Q: What does optB88-vdW give for MgGeSe2 in P-3m1?
A: The lowest optical phonon at the zone centre (negative if imaginary) is 40.88 cm⁻¹.

Q: What does r2SCAN meta-GGA give for CsKBr2 in R-3m?
A: The volume is 42.1 Å³ per atom.

Q: What does DFT (PBEsol) give for SrPbF4 in R-3m?
A: The static dielectric constant is 16.0.

Task: estimate the r2SCAN meta-GGA result for InGaPAs in Pmm2.
Answer: density 4.988 g/cm³, mean distance to the nearest neighbour 2.457 Å, lattice constant a 4.062 Å, lattice constant b 4.089 Å, lattice constant c 5.821 Å and mean distance from the Ga site to its 4 nearest neighbours 2.437 Å

Q: What does PBEsol+DMFT give for marcasite-type iron diselenide in Pnnm (at p = 8 GPa)?
A: The theoretical band gap is 0.46 eV.
As measured, FeSe2 (Pnnm) at ambient pressure has a band gap of 0.9 eV.

Q: What does r2SCAN+rVV10 give for Cs2TiBr6 in Fm-3m?
A: The volume is 33.4 Å³ per atom.

Task: estimate the r2SCAN meta-GGA result for W2Al in I4/mcm.
Answer: volume 15.3 Å³ per atom

Task: estimate the MACE-MPA-0 (machine-learned potential) result for CuZn3Te4 in P-43m (biaxial ε∥ = -1%, (110) plane).
Answer: energy relative to the unstrained cell 1.250 meV/atom and mean in-plane stress, positive in tension -0.679 GPa

Task: estimate the r2SCAN meta-GGA result for Sc2InAlN4 in Pm (biaxial ε∥ = +1%, (010) plane).
Answer: theoretical band gap 2.27 eV

Task: estimate the r2SCAN meta-GGA result for Zr2VC3 in P4/mmm (with the lattice vectors of Ta2VC3).
Answer: mean distance to the nearest neighbour 2.128 Å and mean distance from the Zr site to its 6 nearest neighbours 2.206 Å

Q: What does PBE0 give for NaNCO in R3m?
A: The theoretical smallest direct gap is 6.863 eV.

Q: What does MACE-MPA-0 (machine-learned potential) give for B33 NiTi in Cmcm (-0.5% biaxial strain in the (001) plane)?
A: The volume is 13.8 Å³ per atom.
Experiment gives unstrained NiTi (P21/m) a volume of 13.64 Å³/atom (diffraction).